HfSiC2 (R3m), P_C defect (next to 3 Hf and 1 Si), (0001) biaxial strain ε∥ = +2.25% (ordered-cell indexing), 7.14% P by GGA-PBE => lattice constant a 3.384 Å, lattice constant c 16.99 Å, mean distance from the doped site to its 4 nearest neighbours 2.390 Å, change in volume per atom 2.392 %
1T'-TaTe2 (C2/m) by GGA-PBEsol => lattice constant a 14.58 Å, lattice constant b 3.593 Å, lattice constant c 9.305 Å, density 9.533 g/cm³, mean distance to the nearest neighbour 2.727 Å, β of the conventional cell 110.8 ° [observed: a = 14.76, b = 3.63, c = 9.32 Å (X-ray diffraction at room temperature, on the paper's own axes), density 9.4 g/cm³]
ZrSnSe4 (P2/m), under -3% of biaxial strain in the (100) plane ({0001} on the underlying hexagonal axes) by PBE+D3(BJ) => lattice constant a 6.132 Å, lattice constant b 3.657 Å, lattice constant c 6.509 Å
CoZnO3 (R-3), Mg_Zn defect, 1/8 substitution by GGA-PBEsol => lattice constant a 4.887 Å, lattice constant c 13.52 Å, mean distance from the doped site to its 3 nearest neighbours 2.012 Å, change in volume per atom 0.001 %
Y2Sc3N5 (Immm), C_N defect (next to 4 Sc and 2 Y), doped with 20% carbon by r²SCAN => lattice constant a 3.304 Å, lattice constant b 4.727 Å, lattice constant c 16.73 Å, mean distance from the doped site to its 6 nearest neighbours 2.379 Å, change in volume per atom 2.394 %
zinc-blende GaAs (F-43m), Cd substituting for Ga, 1 in 16 by GGA-PBE => lattice constant a 5.788 Å, mean distance from the doped site to its 4 nearest neighbours 2.609 Å, change in volume per atom 1.068 %
LaPt2Zn (P6_3/mmc), Al_Zn defect (site 1 of 3), 1/6 substitution by GGA-PBEsol => lattice constant a 5.562 Å, lattice constant c 16.51 Å, mean distance from the doped site to its 6 nearest neighbours 2.577 Å, change in volume per atom 0.186 %
Sr2CuO3 (Immm) by GGA-PBE => lattice constant a 3.543 Å, lattice constant b 3.977 Å, lattice constant c 12.66 Å, density 5.337 g/cm³, mean distance to the nearest neighbour 2.150 Å, shortest distance between two atoms 1.961 Å [observed: a = 12.709, b = 3.914, c = 3.499 Å (orthorhombic, linear Cu-O chains, powder X-ray diffraction, on the paper's own axes)]
LiBiCl4 (C2/m) by PBE+D3(BJ) => lattice constant a 11.95 Å, lattice constant b 3.926 Å, lattice constant c 6.638 Å, density 3.870 g/cm³, mean distance to the nearest neighbour 2.628 Å, β of the conventional cell 99.70 °
HfNbAlC (P-3m1), P_C defect (next to 6 Nb), 1/8 substitution by GGA-PBE => lattice constant a 3.236 Å, lattice constant c 14.16 Å, mean distance from the doped site to its 6 nearest neighbours 2.351 Å, change in volume per atom 2.480 %
trigonal Se, P_Se defect, 1/27 substitution by r²SCAN+D3(BJ) => lattice constant a 4.253 Å, lattice constant c 5.012 Å, mean distance from the doped site to its 2 nearest neighbours 2.277 Å, change in volume per atom -3.616 %
ZnSiO3 (R32), Al_Si defect, 1/8 substitution by GGA-PBEsol => lattice constant a 4.919 Å, lattice constant c 12.84 Å, mean distance from the doped site to its 6 nearest neighbours 1.919 Å, change in volume per atom 0.663 %